Simulation summary

- NaLiMn2S4 [Pm, monoclinic], ε_biax = -3% in the (001) plane: DFT-PBE lattice constant a 6.409 Å, lattice constant b 3.770 Å, lattice constant c 6.941 Å, density 2.654 g/cm³, mean distance to the nearest neighbour 2.298 Å, shortest distance from Li to its first shell of neighbours 2.316 Å
- AgMg2GaSe4 [Pmn21, orthorhombic]: DFT (r2SCAN) lattice constant a 8.455 Å, lattice constant b 7.104 Å, lattice constant c 6.818 Å, density 4.396 g/cm³, mean distance to the nearest neighbour 2.479 Å, shortest distance from Mg to its first shell of neighbours 2.553 Å
- PtIn2 [Fm-3m, cubic], at 1 GPa: DFT-PBEsol lattice constant a 6.355 Å, density 10.99 g/cm³, mean distance to the nearest neighbour 2.752 Å, shortest distance from In to its first shell of neighbours 2.752 Å, longest distance from In to its first shell of neighbours 2.752 Å, change in volume -0.871 %; vs observed: PtIn2 (C1 (fluorite or antifluorite type), Fm-3m) at ambient pressure: a = 6.35 Å; PtIn2 (damiaoite, Fm-3m) at ambient pressure: density 10.94 g/cm³ (given as specific gravity)
- RuNiSi2 [P4/mmm, tetragonal], at 1.5 GPa: DFT-PBEsol lattice constant a 2.902 Å, lattice constant c 5.501 Å, density 7.738 g/cm³, mean distance to the nearest neighbour 2.448 Å, shortest distance from Si to its first shell of neighbours 2.425 Å, longest distance from Si to its first shell of neighbours 2.916 Å
- CuPt-ordered InGaSb2 [R3m], at 2 GPa: DFT-PBEsol lattice constant a 4.406 Å, lattice constant c 21.66 Å, density 5.855 g/cm³, mean distance to the nearest neighbour 2.659 Å, shortest distance from Ga to its first shell of neighbours 2.613 Å, longest distance from Ga to its first shell of neighbours 2.667 Å
- Ru3Pt [P-6m2], -1% biaxial strain in the (0001) plane: DFT-PBEsol lattice constant a 2.680 Å, lattice constant c 17.45 Å, density 15.25 g/cm³, mean distance to the nearest neighbour 2.626 Å, shortest distance from Pt to its first shell of neighbours 2.680 Å, longest distance from Pt to its first shell of neighbours 2.759 Å
- orthorhombic iron tetraboride: DFT-PBEsol lattice constant a 4.469 Å, lattice constant b 5.264 Å, lattice constant c 2.992 Å, density 4.676 g/cm³, mean distance to the nearest neighbour 1.758 Å, shortest distance from B to its first shell of neighbours 1.700 Å; vs observed: a = 4.579, b = 5.298, c = 2.999 Å (orthorhombic Pnnm, single crystal X-ray diffraction, on the paper's own axes)
- GeSiO4 [P21/c, monoclinic], ε_biax = +2.4% in the (010) plane: DFT-PBE lattice constant a 5.295 Å, lattice constant b 4.275 Å, lattice constant c 5.294 Å, density 5.011 g/cm³, mean distance to the nearest neighbour 1.822 Å, shortest distance from Si to its first shell of neighbours 1.791 Å
- BaSr2Ru3O9 [P4/mmm, tetragonal]: DFT-PBEsol lattice constant a 3.941 Å, lattice constant c 11.79 Å, density 6.891 g/cm³, mean distance to the nearest neighbour 2.119 Å
- Sn3Si3N8 [Pm, monoclinic]: DFT (r2SCAN) lattice constant a 8.207 Å, lattice constant b 3.142 Å, lattice constant c 8.230 Å, density 4.941 g/cm³, mean distance to the nearest neighbour 1.813 Å, β of the conventional cell 119.0 °
- PbSnSTe [Pmm2]: DFT (LDA) lattice constant a 4.261 Å, lattice constant b 6.069 Å, lattice constant c 4.509 Å, density 6.916 g/cm³, mean distance to the nearest neighbour 2.886 Å, shortest distance from S to its first shell of neighbours 2.720 Å
- MgZnAl4O8 [Cm, monoclinic], ε_biax = -1.5% in the (001) plane: DFT (r2SCAN) lattice constant a 16.68 Å, lattice constant b 3.013 Å, lattice constant c 5.363 Å, density 4.031 g/cm³, mean distance to the nearest neighbour 1.876 Å, shortest distance from Al to its first shell of neighbours 1.761 Å
- Al3GaP4 [P-43m], +1.6% biaxial strain in the (111) plane: DFT-PBE lattice constant a 5.550 Å, density 2.668 g/cm³, mean distance to the nearest neighbour 2.386 Å, shortest distance from P to its first shell of neighbours 2.383 Å, longest distance from P to its first shell of neighbours 2.417 Å, strain normal to the (111) plane -0.761 %
- RuNiCu3 [I4mm, tetragonal], ε_biax = -0.8% in the (110) plane: DFT (r2SCAN) lattice constant a 2.529 Å, lattice constant c 18.30 Å, density 9.944 g/cm³, mean distance to the nearest neighbour 2.487 Å, shortest distance from Ni to its first shell of neighbours 2.455 Å, longest distance from Ni to its first shell of neighbours 2.529 Å
- rutile iridium(IV) oxide, ε_biax = +1.5% in the (110) plane: DFT-PBE lattice constant a 4.546 Å, lattice constant c 3.228 Å, density 11.17 g/cm³, mean distance to the nearest neighbour 1.989 Å, shortest distance from O to its first shell of neighbours 1.968 Å, longest distance from O to its first shell of neighbours 2.036 Å; vs observed: unstrained IrO2 (P42/mnm): density 11.7 g/cm³; unstrained IrO2 (rutile, P42/mnm): a = 4.49, c = 3.14 Å
- InGaZnO4 (indium gallium zinc oxide) [R3m, rhombohedral]: DFT-PBEsol lattice constant a 3.318 Å, lattice constant c 25.80 Å, density 6.359 g/cm³, mean distance to the nearest neighbour 1.985 Å; vs observed: InGaZnO4 (R-3m): density 6.1 g/cm³ (single crystal, epitaxial film, X-ray reflectivity)
- TiSO5 [Pnma, orthorhombic], +2% strain applied along the [010] axis: DFT-PBEsol lattice constant a 11.07 Å, lattice constant b 5.360 Å, lattice constant c 6.548 Å, density 2.735 g/cm³, mean distance to the nearest neighbour 1.563 Å, shortest distance from O to its first shell of neighbours 1.463 Å; vs observed: TiSO5 (Pnma): a = 10.953, b = 5.152, c = 6.426 Å (298 K, diffraction, on the paper's own axes); unstrained TiSO5 (phase not stated): density 2.96 g/cm³
- Zr3Si3N8 [P-6, hexagonal], ε_biax = +1.6% in the (0001) plane: DFT-PBE lattice constant a 8.533 Å, lattice constant c 3.145 Å, density 3.935 g/cm³, mean distance to the nearest neighbour 1.857 Å, shortest distance from Zr to its first shell of neighbours 2.018 Å, longest distance from Zr to its first shell of neighbours 2.141 Å
- InAl5N6 [Cm, monoclinic], -1% strain applied along the [100] axis: DFT-PBEsol lattice constant a 16.42 Å, lattice constant b 3.180 Å, lattice constant c 5.130 Å, density 4.138 g/cm³, mean distance to the nearest neighbour 1.902 Å, shortest distance from N to its first shell of neighbours 1.840 Å
- NbCu2 [P6422], at 4.5 GPa: DFT-PBE lattice constant a 4.579 Å, lattice constant c 6.960 Å, density 8.671 g/cm³, mean distance to the nearest neighbour 2.577 Å
- Zn3As2S2Cl8 [C2/m, monoclinic]: DFT-PBEsol lattice constant a 12.08 Å, lattice constant b 7.184 Å, lattice constant c 9.502 Å, density 2.852 g/cm³, mean distance to the nearest neighbour 2.335 Å, β of the conventional cell 101.7 °
- K6ZnTe4 [P63mc, hexagonal], ε_biax = -2% in the (0001) plane: DFT-PBE lattice constant a 10.76 Å, lattice constant c 8.653 Å, density 3.100 g/cm³, mean distance to the nearest neighbour 3.159 Å, shortest distance from Zn to its first shell of neighbours 2.732 Å, longest distance from Zn to its first shell of neighbours 2.768 Å
- RbAgF3 [Pm-3m], +1% uniaxial strain along [111]: DFT (LDA) lattice constant a 4.259 Å, density 5.380 g/cm³, mean distance to the nearest neighbour 2.303 Å, shortest distance from Rb to its first shell of neighbours 2.998 Å, longest distance from Rb to its first shell of neighbours 3.026 Å, mean transverse strain -0.412 %
- Mo2Se3Te [P3m1], -2% biaxial strain in the (0001) plane: PBE+D3(BJ) lattice constant a 3.265 Å, lattice constant c 13.07 Å, density 7.656 g/cm³, mean distance to the nearest neighbour 2.550 Å, shortest distance from Mo to its first shell of neighbours 2.515 Å, longest distance from Mo to its first shell of neighbours 2.697 Å